1. AgCuBeGeTe4 [I-4]: DFT-PBEsol density of electronic states g(E) within roughly 0.4 eV on either side of the Fermi level 0.299 states/eV per atom, GH 20.34 GPa, E_VRH 54.27 GPa, max. Γ phonon freq. (computed cell) 452.7 cm-1, ΔH_mix relative to BeCu2GeTe4 (I-42m) and BeAg2GeTe4 (I-42m) 4.181 meV per atom, isotropic Poisson ratio (VRH) 0.334
2. theta-MnN, +0.8% biaxial strain parallel to (001): hybrid DFT (HSE06) density of electronic states g(E) within roughly 0.4 eV on either side of the Fermi level 0.207 states/eV per atom, max. Γ phonon freq. (computed cell) 566.0 cm-1, maximum atom-resolved spin moment 3.745 Bohr magnetons, strain energy per atom 1.824 meV per atom, average in-plane stress (σxx + σyy)/2 (tensile > 0) 3.773 GPa [measured: unstrained MnN (theta-MnN, tetragonally distorted NaCl type, I4/mmm): ordered moment 3.3 μB (for Mn, 300 K, neutron powder diffraction)]
3. ZrTaSi [P4/nmm]: r²SCAN+rVV10 density of electronic states g(E) within roughly 0.4 eV on either side of the Fermi level 0.433 states/eV per atom
4. NiCo7Ti4 [P2/m]: HSE03 density of electronic states g(E) within roughly 0.4 eV on either side of the Fermi level 0.972 states/eV per atom
5. PbSn2Cu3 [R32], using the Ir3Sn2Pb cell parameters: r²SCAN+rVV10 (remark: doubtful) density of electronic states g(E) within roughly 0.4 eV on either side of the Fermi level 0.352 states/eV per atom
6. RuCoGa2 [C2/m]: hybrid DFT (HSE06) density of electronic states g(E) within roughly 0.4 eV on either side of the Fermi level 0.263 states/eV per atom
7. Zr2Sc2Si3GeAs4 [Fmm2]: HSE12s density of electronic states g(E) within roughly 0.4 eV on either side of the Fermi level 0.416 states/eV per atom
8. RuTi2Si2 [C2/m]: hybrid DFT (HSE06) density of electronic states g(E) within roughly 0.4 eV on either side of the Fermi level 0.501 states/eV per atom